Simulation summary

With PBEsol, we obtain for HfNbSi₂ (Pmmm) a formation energy of -0.47 eV/atom.
Calculations on Pb₂SnSe₃ (P-3m1) (at 2 GPa) with MACE-MPA-0 (machine-learned potential) yield a cell volume per atom of 28.2 Å3/atom.
Calculations on ordered Ba₀.₅Sr₀.₅HfO₃ (P4/mmm) (+1.6% biaxial strain in the (001) plane) with HSE06@PBE yield a calculated smallest valence-to-conduction band gap at the same k-point of 5.550 eV.
Calculations on MgSn₃O₄ (Amm2) with r2SCAN yield a theoretical density of 5.736 g/cm³, an avg. NN distance r_NN of 2.093 Å, a cell parameter a of 3.522 Å, a unit cell dimension b of 7.240 Å, a unit cell dimension c of 10.09 Å and a ⟨d_NN⟩ (Sn site, 4-fold coordination) of 2.245 Å.
With LDA, we obtain for CrPdOSe (Pm) (-0.8% uniaxial strain along [001]) a cell volume per atom of 13.5 Å3/atom.
With PET-OMat-S (machine-learned potential), we obtain for a sheet of H2CdO2 (remark: without LO-TO splitting) a highest-frequency Γ mode without LO–TO splitting of 3788 cm^-1.
With PBE+D3(BJ), we obtain for SbTaCl₈ (Cmmm) (at 2 GPa) a cell parameter a of 7.114 Å, a unit cell dimension b of 9.320 Å, a unit cell dimension c of 7.420 Å, a theoretical density of 3.958 g/cm³, an avg. NN distance r_NN of 2.381 Å and a minimum distance from Ta to its nearest neighbors of 2.299 Å.
Calculations on ZrTaNb₄N₆ (C2/m) (at 5 GPa) with PBEsol yield a cell volume per atom of 10.6 Å3/atom.
With PBEsol, we obtain for CdHfO3 (Pnma) (remark: doubtful) an avg. NN distance r_NN of 2.118 Å, a unit cell dimension b of 7.967 Å and a ⟨d_NN⟩ (Hf site, 6-fold coordination) of 2.088 Å.
With PBE, we obtain for a 2D sheet of MoSeTe (+1.5% uniaxial strain along a shortest lattice vector) (remark: doubtful) an electron affinity (EA) of 3.59 eV.
With LDA+U, we obtain for H₂NiO₂ (P-3m1) (at 2 GPa) (remark: without LO-TO splitting) a highest-frequency Γ mode without LO–TO splitting of 3518 cm^-1. Experiment gives H2NiO2 (P-3m1) at ambient pressure a highest zone-centre phonon of 3639 cm⁻¹ (powder, 295 K, infrared absorption).
With PET-OMAD-S+D3(BJ) (machine-learned potential), we obtain for ScSbSe2Te (R3m) a softest optical mode frequency at q = 0 (negative if unstable) of 64.81 cm^-1.
With PET-MAD-S 1.6 (machine-learned potential), we obtain for ordered Hf₀.₅Ti₀.₅Se₂ (Pc) a shear modulus (VRH average) of 36.24 GPa, an aggregate Young's modulus Y (VRH) of 95.40 GPa, a Poisson's ratio (Hill) of 0.316, an aggregate compressional wave velocity V_P of 4.410 km/s, a transverse sound velocity v_t of the polycrystalline aggregate of 2.287 km/s and an elastic Debye temperature θ_D of 273.4 K.
Calculations on Rb₂AgSbO₄ (P2₁/m) with PBEsol yield a formation energy of -1.25 eV/atom.
With PBE, we obtain for Sr₂SnTiO₆ (P4/mmm) a cell volume per atom of 13.1 Å3/atom.
With PET-OMAD-S (machine-learned potential), we obtain for ordered In₀.₂Ga₀.₈P₀.₈Sb₀.₂ (R3m) (+0.5% uniaxial strain along [0001]) a cell volume per atom of 22.8 Å3/atom.